Calculated properties

HLE17 run on Mg₂BrI₃ (Pm) (remark: doubtful) finished: reciprocal of the direction-averaged inverse hole effective mass = 0.895 m_0
rev-vdW-DF2 run on L12 Pt3In (Pm-3m) finished: volume = 16.3 Å³ per atom; vs experiment: volume = 15.86 Å³/atom (diffraction)
HISS run on Pd2Ga3 (P-3m1) finished: density of states within about 0.2 eV of the Fermi energy = 0.221 states/eV per atom
DFT (PBEsol) run on LiLa2NbO6 (P21/c), +1.5% shear strain between [001] and [010] finished: E(ε) − E(0) = 0.583 meV/atom, tangential stress = 0.984 GPa
rVV10 run on TiReS2Te2 (P3m1) finished: lowest zone-center optical phonon frequency (negative if imaginary) = 23.32 cm^-1
SCAN run on dicobalt silicide (Co₂Si) (Fm3̄m) finished: heat of formation = -0.10 eV per atom; vs experiment: Co2Si (Pnma): formation enthalpy = -28 kcal/mol (298 K)
PET-OMAD-S (machine-learned potential) run on Cs₂NaIrCl₆ (P3̄m1) finished: heat of formation = -1.46 eV per atom
DFT (PBEsol) run on W3Mo (Cmmm) (remark: without LO-TO splitting) finished: maximum zone-center phonon frequency (no LO-TO splitting) = 245 cm^-1
r2SCAN meta-GGA run on NaAgHgGeSSe₃ (P1), -1% (010) biaxial strain finished: E(ε) − E(0) = 0.500 meV/atom, average of the two in-plane principal stresses (tension taken as positive) = -0.276 GPa
SCAN+rVV10 run on HfTi₂GeO₈ (Cmmm) (remark: doubtful: it includes the strain energy of another functional's geometry) finished: heat of formation = -3.15 eV per atom
rVV10 run on TiSTe (P3m1) finished: volume = 24.4 Å³ per atom
DFT (PBEsol) run on B₄PAsSb₂ (Pmm2), under 3 GPa pressure finished: volume = 14.8 Å³ per atom
DFT-LDA run on Br₄I₃Cl (Imm2) finished: heat of formation = -0.49 eV per atom
r2SCAN meta-GGA run on Cs₂CaI₄ (I4/mmm), under biaxial strain of +1.6% in the (001) plane, other dimensions fixed (remark: without LO-TO splitting) finished: maximum zone-center phonon frequency (no LO-TO splitting) = 167 cm^-1
r2SCAN meta-GGA run on Zr₃Au₃Cu₂ (P6̄2m) finished: C33 = 164.1 GPa, C44 = 56.34 GPa, Poisson's ratio νH in the Hill approximation = 0.349, isotropic aggregate VP = 4.233 km/s, polycrystalline transverse sound velocity = 2.037 km/s, Debye characteristic temperature from elastic data = 260.2 K
DFT (PBEsol) run on Tl₃SbSe₃ (R3m) finished: lowest zone-center optical phonon frequency (negative if imaginary) = 27.61 cm^-1
MACE-MPA-0 (machine-learned potential) run on silver aluminum selenide (AgAlSe₂) (P4̄m2) finished: heat of formation = -0.60 eV per atom
DFT (PBEsol) run on KAgSe (P4/nmm) finished: volume = 25.1 Å³ per atom; vs experiment: volume = 25.84 Å³/atom (diffraction)
AM05 run on TiIr₄Al₃ (I4/mmm) finished: computed band-gap energy = 0.00 eV
DFT (PBEsol) run on B7P2As3Sb2 (R3m) (remark: doubtful) finished: ε∞ (isotropic average) = 10.30, zero-frequency electronic refractive index (directional average) = 3.209
r2SCAN+rVV10 run on Ni₂AgAl₃ (P4/mmm) finished: ρ × λ parallel to the c axis = 9.673 10⁻¹⁶ Ω m²
HSE06 hybrid DFT run on RbSnH (P2₁/m), with the lattice vectors of KSnH finished: computed band-gap energy = 1.06 eV
rev-vdW-DF2 run on BaGeSi (P6̄m2) finished: density of states within about 0.2 eV of the Fermi energy = 0.454 states/eV per atom
DFT (PBEsol) run on Li4AgAu3O4 (C2/m) finished: reciprocal of the direction-averaged inverse hole effective mass = 0.410 m_0, Hill-averaged shear modulus GH = 22.61 GPa, Hill-averaged Young's modulus = 61.73 GPa, Poisson's ratio νH in the Hill approximation = 0.365, isotropic aggregate VP = 3.464 km/s